| crystal | symmetry | system | method | remark | result | experimental value |
|---|---|---|---|---|---|---|
| Pt5ZnAl2 intermetallic | Cmmm | - | r2SCAN | - | E_form -0.83 eV/atom | - |
| rhombohedral tungsten disulfide | - | shear strain of +3.6% between the [11-20] and [1-100] directions | LDA | without LO-TO splitting | maximum zone-center phonon frequency (no LO-TO splitting) 437 cm⁻¹ | unstrained WS2 (P63/mmc): highest zone-centre phonon 438.3 cm⁻¹ (powder, 300 K, infrared reflectance) |
| lutetium scandium tin oxide (LuSc2Sn3O6) | C2/m | - | r2SCAN | - | average nearest-neighbor distance around Sc (CN = 6) 2.130 angstrom; average nearest-neighbor distance around Lu (CN = 6) 2.216 angstrom | - |
| rubidium cadmium fluoride (Rb2CdF4) | I4/mmm | - | r2SCAN | - | V/N 19.3 Å3/atom | - |
| BaZnPt2O6 | Amm2 | - | r2SCAN | - | lowest zone-center optical phonon frequency (negative if imaginary) 83.06 cm⁻¹; ε∞ (isotropic average) 7.121; static refractive index n(0) averaged over directions 2.668 | - |
| KSeS7 | Cm | - | vdW-DF2 | - | density of states N(E) averaged over approximately EF ± 0.2 eV 0.412 states/eV per atom | - |
| MgScIrPt intermetallic | F-43m | - | PET-MAD-S 1.6 (machine-learned potential) | - | arithmetic mean of the Voigt and Reuss shear moduli 28.38 GPa; Young's modulus E in the Hill approximation 80.05 GPa; elastic stiffness constant C11 151.5 GPa; elastic stiffness constant C12 147.9 GPa; elastic stiffness constant C44 86.02 GPa; ν_VRH 0.410 | - |
| gallium bismuth sulfide (GaBiS3) | P21/m | - | r2SCAN+rVV10+SOC | - | V/N 23.9 Å3/atom | - |